Simulation summary

Compound & Symmetry & Case & measured & Theory & Remark & Result \\
\hline
fluorite CdF2 & Fm-3m & +1.6% biaxial strain in the (111) plane & unstrained CdF2 (Fm-3m): smallest direct gap = 8.4 eV & GW (G₀W₀@LDA) & - & calculated lowest direct band-gap energy E_dir 6.246 eV \\
Ga2Al4PAs5 & P3m1 & +3.6% shear strain between [0001] and [1-100] & - & MACE-MPA-0 (machine-learned potential) & - & strain energy E_s 2.661 meV/atom; τ 1.026 GPa \\
ordered Ta₀.₅Nb₀.₅W & C2/m & C2/m ordering, 67% unlike pairs & - & revPBE & doubtful: it includes the strain energy of another functional's geometry & ΔE_f -0.04 eV/atom \\
HoMnAl4 & Cmcm & - & - & PBE & - & volume per atom 17.8 Å^3/atom \\
GeBi₂Ga₂Te₇ & P3m1 & 3 GPa & - & r2SCAN+rVV10 & doubtful: two programs disagree under rev-vdW-DF2 & unit-cell parameter c 22.96 Å \\
Sc₂PbZrO₆ & P4/mmm & - & - & SevenNet-0 (machine-learned potential) & without LO-TO splitting & highest-frequency Γ mode without LO–TO splitting 836 cm-1 \\
ordered HfS₁.₇₅Se₀.₂₅ & P3m1 & biaxial ε_∥ = -1.5%, (0001) plane & - & r2SCAN+rVV10 & - & electron effective mass m* 0.50 m_e \\
HfAuGa & P-6m2 & +3% biaxial strain in the (0001) plane & - & vdW-DF-C09 & - & volume per atom 18.3 Å^3/atom \\
Zr2PtNiSi4 & Pm & - & - & LDA & doubtful: it includes the strain energy of another functional's geometry & ΔE_f -0.73 eV/atom \\
YGa₂ & P6/mmm & - & - & vdW-DF2 & - & DOS within ~0.2 eV of E_F 0.429 states/eV per atom; Fermi velocity averaged over the Fermi surface 5.935 10⁵ m/s \\
TiYO₃ & P3m1 & - & - & PBE & - & ΔE_f -3.04 eV/atom \\
Nb2SnMoS8 & - & sheet, +0.8% uniaxial strain along a shortest lattice vector & - & PBEsol & - & DOS within ~0.2 eV of E_F 0.420 states/eV per atom; strain energy E_s 0.513 meV/atom; in-plane uniaxial stress (+ tensile, − compressive) 0.514 N/m \\